DFT results

## B2 ZrRu, -1.2% biaxial strain in the (001) plane
PET-OMAD-S (machine-learned potential) results
atomic volume: 16.6 Å³/atom
expt.: unstrained ZrRu (Pm-3m): volume = 17.16 Å³/atom (diffraction)

## In$_{3}$GaAs$_{3}$Sb in Amm2
MACE-MPA-0 (machine-learned potential) results
incompressibility: 47 GPa